In experiments on Ag (Fm-3m), the volume is 17.06 Å³/atom (diffraction). At the EAM (force field) level, fcc Ag shows a volume of 17.1 Å³ per atom.
At the MACE-MPA-0 (machine-learned potential) level, ordered SrHf0.5Ti0.5O3 (No. 38) ((100) in-plane biaxial strain of +1.5%) shows a strain-induced change in total energy of 4.267 meV/atom and an average in-plane stress (tensile positive) of 3.241 GPa.